Q: What does r²SCAN give for Li2PdAl (F-43m) (remark: without LO-TO splitting)?
A: The ω_max(Γ) is 433 1/cm.

Q: What does GW (G0W0@PBE) give for LiI (lithium iodide) (Fm3̄m)?
A: The calculated VBM–CBM gap is 6.12 eV.
Experimentally, it has a band gap of 6.0 eV.

Q: What does r²SCAN give for Cd₄S₂SeTe (P3m1) (remark: without LO-TO splitting)?
A: The ω_max(Γ) is 287 1/cm.

Task: estimate the GGA-PBE result for an ultrathin sheet of GeSb₂Te₄ (GST124) (+4% uniaxial strain along the shortest lattice vector, other dimensions fixed) (remark: doubtful).
Answer: E_vac − E_CBM 4.60 eV

Q: What does PET-OMat-S (machine-learned potential) give for cubic hafnium oxide?
A: The atomic volume is 10.9 Å³/atom.
In experiments on HfO2 (Fm-3m), the volume is 11.15 Å³/atom (diffraction).

Q: What does GGA-PBE give for L12 Ni₃Cu (P = 8 GPa) (remark: without LO-TO splitting)?
A: The ω_max(Γ) is 334 1/cm.

Q: What does GGA-PBEsol give for kappa-AlFe₃C (+1.5% uniaxial deformation along [001], cell otherwise fixed)?
A: The density of electronic states g(E) within roughly 0.2 eV on either side of the Fermi level is 0.971 states/eV per atom, the spin polarization ratio near the Fermi energy is -55.85 %, the highest spin magnetic moment among all atomic sites is 1.080 Bohr magnetons, the E_strained − E_unstrained is 3.147 meV/atom and the uniaxial stress σ (positive in tension) is 6.863 GPa.

Task: estimate the GGA-PBEsol result for CdSnMg₂Se₄ (P4/mmm).
Answer: atomic volume 22.6 Å³/atom

Task: estimate the MACE-MPA-0 (machine-learned potential) result for InAlO3 (Cm).
Answer: atomic volume 11.8 Å³/atom

Q: What does MACE-MPA-0 (machine-learned potential) give for TiO (Fm-3m)?
A: The relative total energy (C2/m phase taken as zero) is 74.25 meV/atom.

Task: estimate the GGA-PBEsol result for NiCoIrSi₆ (P3m1).
Answer: ΔE_f -0.53 eV/atom

Q: What does r2SCAN+rVV10 give for C15 V₂Zr (Fd3̄m) (biaxially strained by -3.6% in the (001) plane)?
A: The atomic volume is 16.1 Å³/atom.
Measurements on unstrained V2Zr (Fd-3m) find a volume of 17.09 Å³/atom (diffraction).

Task: estimate the r²SCAN result for a sheet of MoTe2 (+4.8% uniaxial strain along a shortest lattice vector).
Answer: ionization energy 5.13 eV

Q: What does GGA-PBE give for BaPr2MnS5 (I4/mcm)?
A: The atomic volume is 24.1 Å³/atom.
Measurements on BaPr2MnS5 (I4/mcm) find a volume of 23.84 Å³/atom (diffraction).

Task: estimate the PBE0 result for cubic strontium titanate.
Answer: calculated lowest direct bandgap 4.427 eV
As measured, it has a smallest direct gap of 3.75 eV (cubic perovskite).

Q: What does GGA-PBE give for InZnCuSb₂ (Pmmm)?
A: The atomic volume is 23.7 Å³/atom.